Calculated properties

According to PBE+U, ZnFe4VO8 [Imm2] has a formation energy of -1.8 eV per atom.
At the PET-OMat-S+D3(BJ) (machine-learned potential) level, TiO2 [P3221] (+1.5% biaxial strain in the (0001) plane) shows a volume of 18 Å^3/atom. When unstrained TiO2 (P42/mnm) is measured, the volume is 10.40 Å³/atom (diffraction).
At the HSE06 level, a nanosheet of GeO2 shows an IP of 9.8 eV.
According to PBE, Cd5Mg3O8 [P3m1] (remark: doubtful: it includes the strain energy of another functional's geometry) has a formation energy of -1.5 eV per atom.
At the PET-OMat-S (machine-learned potential) level, AlIn4N3Sb2 [Cm] (remark: doubtful: it relaxed to a cell whose proportions differ from the given one's by over 8%) shows a formation energy of -0.1 eV per atom.
According to PBE, TiHfSi2O8 [I-4m2] (biaxially strained by +1.2% in the (001) plane) (remark: doubtful) has a total energy per atom referenced to zero strain of 2.806 meV per atom.
At the PBE level, Sn3Ge4Si3 [Cm] (biaxially strained by -1.6% in the (100) plane) shows a unit-cell parameter a of 13.88 Å, a b of 4.138 Å, a unit cell dimension c of 10.13 Å, a mass per unit volume of 4.748 g/cm³, a mean NN distance of 2.505 Å and a minimum distance from Sn to its nearest neighbors of 2.579 Å.
At the r2SCAN+rVV10 level, W [Fm-3m] shows a volume of 16 Å^3/atom. In experiments on W (Im-3m), the volume is 15.85 Å³/atom (diffraction).
According to PET-MAD-S 1.6+D3(BJ) (machine-learned potential), W2SSe3 [P3m1] (-0.75% uniaxial strain along [1-100]) has a volume of 20 Å^3/atom.
At the HSE06 level, NbVO4 [P21] shows a magnetic moment of 0.3 Bohr magnetons per atom.
According to PBE, LaAlTa2O8 [C2] has a volume of 14 Å^3/atom.
According to r2SCAN, Ag4CaSb2 [R-3m] (remark: doubtful: it includes the strain energy of another functional's geometry) has a formation energy of -0.3 eV per atom.
At the MACE-MPA-0 (machine-learned potential) level, VTi3O8 [Cmmm] (biaxially strained by +1.2% in the (001) plane) shows a total energy per atom referenced to zero strain of 2.640 meV per atom and a mean in-plane stress (negative in compression) of 3.292 GPa.
At the PET-OMAD-S (machine-learned potential) level, ZrTiN2 [P-6m2] shows a minimum optical phonon frequency ω_min at the Γ point (imaginary modes negative) of 200.3 1/cm.
According to rev-vdW-DF2, HgNa4P2 [R-3m] has a theoretical E_g (direct) of 0.986 eV.
According to rigid-ion Morse (force field), SnGeSi2O8 [P2/m] (biaxially strained by +2.4% in the (001) plane) has a total energy per atom referenced to zero strain of 15.10 meV per atom and a mean in-plane stress (negative in compression) of 10.37 GPa.
According to PBEsol, WC-type VN [P-6m2] has a mean Fermi velocity ⟨v_F⟩ of 2.532 10⁵ m/s, a Voigt–Reuss–Hill shear modulus of 279.8 GPa, a polycrystalline Young's modulus (Hill) of 667.7 GPa, an elastic stiffness coefficient c11 of 668.9 GPa, an elastic stiffness coefficient c12 of 206.8 GPa and an elastic stiffness coefficient c13 of 145.7 GPa. Measurements on VN (NaCl type, Fm-3m) find a shear modulus of 142 GPa and a Young's modulus of 357 GPa.
According to SevenNet-l3i5 (machine-learned potential), Sn2BiKO6 [Amm2] has a volume of 14 Å^3/atom.
According to PBEsol, Al3AuLa [I4mm] (at 6 GPa) has a minimum optical phonon frequency ω_min at the Γ point (imaginary modes negative) of 90.29 1/cm.
At the LDA+U level, Pb2ScNbO6 [Amm2] shows a volume of 13 Å^3/atom.
According to HSE06@PBE, NbInO2S2 [P21] (biaxially strained by -0.8% in the (001) plane) has a theoretical E_g (direct) of 2.945 eV.
According to PBE, Na2CrFeF6 [C2/m] has a magnetic moment of 0.8 Bohr magnetons per atom.
At the PBEsol+D3(BJ) level, a nanosheet of InS shows a theoretical band-gap energy of 2.1 eV.
According to CHGNet 0.3.0 (machine-learned potential), NiPtGe2 [P21/c] (ε_[001] = -1.2%, uniaxial) (remark: doubtful: it relaxed to a cell whose proportions differ from the given one's by over 8%) has a volume of 15 Å^3/atom.